1. elpasolite cesium sodium lanthanum chloride: HSE06 hybrid DFT calculated least direct gap 6.52 eV
2. HoAsO4 (I41/amd): HSE06 hybrid DFT (remark: 4f levels left out) calculated least direct gap 6.27 eV
3. cristobalite-like boron orthophosphate: HSE06 hybrid DFT calculated least direct gap 9.76 eV
4. thallous carbonate (C2/m, #12): HSE06 hybrid DFT calculated least direct gap 4.02 eV
5. glaserite-type V2YK3O8: HSE06 hybrid DFT calculated least direct gap 5.10 eV
6. wurtsalt ZnZrN2 (P3m1): HSE06+D3 calculated least direct gap 3.98 eV, density 6.44 g/cm³, energy above competing phases -40 meV/atom
7. LuBiO2Cl2 (P4mm): HSE06 hybrid DFT calculated least direct gap 4.13 eV
8. GeWO4 (P213, #198): HSE06 hybrid DFT calculated least direct gap 4.82 eV
9. Cu3PS4 (Pmn21): HSE06 hybrid DFT calculated least direct gap 2.34 eV
10. Tl(BF4)F2 (P21/c): HSE06 hybrid DFT calculated least direct gap 3.89 eV
11. BiNaTeO6 (P312, #149): HSE06 hybrid DFT calculated least direct gap 3.18 eV
12. HfCuTlS3 (Cmcm, #63): HSE06 hybrid DFT calculated least direct gap 1.75 eV
13. MgInCl3 (Pnma): r2SCAN+rVV10 calculated least direct gap 3.82 eV
14. CdTlBr3 (Pnma, #62): HSE06 hybrid DFT calculated least direct gap 3.63 eV
15. LiGe2N3 (C2/m, #12): HSE06 hybrid DFT calculated least direct gap 2.86 eV; vs lab value: LiGe2N3 (Cmc21): band gap = 4.16 eV
16. GaLaLi2Se4 (I-42m, #121): r2SCAN+rVV10 calculated least direct gap 2.02 eV
17. HoK2Cl5 (Pnma, #62): r2SCAN+rVV10 (remark: 4f levels left out) calculated least direct gap 5.61 eV
18. AlGaPS (P-3m1, #164): HSE06 hybrid DFT calculated least direct gap 2.12 eV
19. aluminium arsenate (I41md, #109): HSE06 hybrid DFT calculated least direct gap 2.94 eV
20. YOI (R-3m): rev-vdW-DF2 calculated least direct gap 2.32 eV
21. TiYNaO4 (P-421m, #113): HSE06 hybrid DFT calculated least direct gap 4.29 eV
22. lithium hexachloroniobate (R-3, #148): HSE06 hybrid DFT calculated least direct gap 3.24 eV
23. CdSb2O6 (P-31m, #162): HSE06 hybrid DFT calculated least direct gap 3.84 eV
24. HfLa2Se5 (Pbam, #55): HSE06 hybrid DFT calculated least direct gap 0.53 eV